| Compound | Space group | System | observed | Theory | Remark | Result |
|---|---|---|---|---|---|---|
| Y$_2$PbZrO$_6$ | R32 | using the Sc$_2$PbZrO$_6$ cell parameters | - | PBEsol | - | mean nearest-neighbor separation 2.045 Å; average nearest-neighbor distance at the 6-coordinate Y site 2.125 Å |
| VSnTe$_4$ | P$\bar{3}$m1 | - | - | PBE+D3(BJ) | - | magnetic moment 0.25 Bohr magnetons per atom |
| SnWO$_5$ | Pmn2$_1$ | uniaxial [100] strain of -1.5% | - | PBE | - | effective mass of electrons 0.80 m₀ |
| TiGeC2 | P63mc | - | - | PET-OMat-S+D3(BJ) (machine-learned potential) | - | mean atomic volume 12.6 Å³ per atom |
| GaLu3O6 | R3 | - | - | HSE06@PBE | - | calculated minimum direct energy gap 5.632 eV |
| HgMgSe2 | P3m1 | - | - | PBEsol | - | density 5.771 g/cm^3; mean nearest-neighbor separation 2.600 Å; unit-cell parameter a 4.289 Å; c-axis length 6.913 Å; average nearest-neighbor distance at the 4-coordinate Mg site 2.584 Å |
| LaLuAl$_2$O$_6$ | R32 | uniaxial [0001] strain of -1% | - | HSE06@PBE | - | calculated VBM–CBM gap 7.18 eV |
| Ruddlesden-Popper Ba$_2$SnO$_4$ | - | (110) biaxial strain, ε = +1.5% | - | LAK | - | calculated VBM–CBM gap 3.67 eV |
| In$_2$GaP$_3$ | Imm2 | ε = +1.5% along [100], all other strain components zero | - | PBE+D3 | - | calculated minimum direct energy gap 0.658 eV |
| SnSiO4 | P2 | - | - | rigid-ion Morse (force field) | - | mean atomic volume 16.0 Å³ per atom |
| Hf$_3$Si$_3$N$_8$ | Imm2 | at a pressure of 16 GPa | - | PET-OMAD-S+D3(BJ) (machine-learned potential) | - | mean atomic volume 10.1 Å³ per atom |
| VSe$_2$ | P$\bar{3}$m1 | - | - | LDA | not the ground state; doubtful | average v$_F$ 3.116 10⁵ m/s |
| monoclinic NaOH | P21/m | -1% uniaxial strain along [100] | unstrained NaOH (P21/m): volume 10.98 Å³/atom (diffraction) | PBE+D3(BJ) | - | mean atomic volume 10.1 Å³ per atom |
| MgLaNi$_2$S$_6$ | Fm$\bar{3}$m | - | - | PBEsol | - | enthalpy of formation -0.63 eV/atom |
| Ba$_2$SrTi$_3$O$_9$ | P$\bar{3}$m1 | uniaxial [11$\bar{2}$0] strain of -3% | - | PBE | - | unit-cell parameter a 5.656 Å; c-axis length 6.975 Å; density 5.696 g/cm^3; mean nearest-neighbor separation 2.138 Å; min. O–1NN distance 1.972 Å; longest center-to-vertex distance in the O coordination polyhedron 2.030 Å |
| 19H-SiC | - | (10$\bar{1}$0) biaxial strain, ε = +1% | unstrained SiC (P3m1): volume 10.34 Å³/atom (diffraction) | non-SCC DFTB (tight binding) | - | mean atomic volume 10.7 Å³ per atom |
| Y$_3$Sc$_3$InN$_7$ | R3m | (0001) biaxial strain, ε = +1.5% | - | PBEsol | - | mean atomic volume 13.0 Å³ per atom |
| PtCu | P3m1 | (0001) plane strained biaxially by +2.25%, remaining dimensions unchanged | - | r2SCAN | - | density of states N(E) averaged over approximately E$_F$ ± 0.2 eV 0.554 states/eV per atom; E(ε) − E(0) 20.29 meV/atom; average of the two in-plane principal stresses (tension taken as positive) 10.15 GPa |
| ScGaAlN3 | Imm2 | - | - | GW (G₀W₀@PBE) | - | calculated VBM–CBM gap 2.94 eV |
| WMoSe$_4$ | - | two-dimensional (2D) nanosheet, under an in-plane biaxial strain of -1.2% | - | PBEsol | - | calculated minimum direct energy gap 1.546 eV |
| Mn$_3$Ru$_3$In$_2$C$_2$ | P4mm | - | - | r2SCAN | - | magnetic moment 0.85 Bohr magnetons per atom |
| NbIrAl$_2$ | I$\bar{4}$m2 | - | - | PBEsol | - | mean atomic volume 15.1 Å³ per atom |
| Zn$_2$Ga$_3$AlO$_8$ | R$\bar{3}$m | - | - | PBE0@PBE | - | calculated VBM–CBM gap 5.39 eV |
| SnSi$_7$ | Amm2 | - | - | LDA | - | minimum optical phonon frequency ω$_{min}$ at the Γ point (imaginary modes negative) 64.47 cm-1 |